iron oxide Fe11O12 (P-1, triclinic); r2SCAN+U (remark: without LO-TO splitting); highest Γ-point phonon frequency: 542 1/cm
ordered Mg0.25Zn0.75Te (I-42m, tetragonal); hybrid DFT (HSE06); computed min. direct gap: 2.35 eV; ρ: 5.03 g cm⁻³; ΔE vs. competing phases: 11 meV/atom [measured: Mg0.25Zn0.75Te (alloy, F-43m): band gap 2.4 eV (UV-vis-NIR transmittance)]
CuAlSnS4 (Imma); r2SCAN+rVV10; BTE-calculated LTC along the a axis at 300 K using r2SCAN: 7.21 W/m·K; b-axis lattice thermal conductivity at 300 K from the Boltzmann transport equation with r2SCAN: 7.58 W/m·K; r2SCAN BTE lattice thermal conductivity along c at 300 K: 6.75 W/m·K; κ-weighted median phonon MFP (r2SCAN, BTE, 300 K): 146.2 nm; isotope-pure κph at T = 300 K, averaged over directions (BTE, r2SCAN): 7.25 W/m·K; four-phonon contribution to the total scattering rate of heat-carrying phonons at 300 K (BTE, r2SCAN): 7.1 %
potassium beryllium phosphide K4BeP2 (R-3m, rhombohedral); DFT (r2SCAN); G: 9 GPa; E: 23 GPa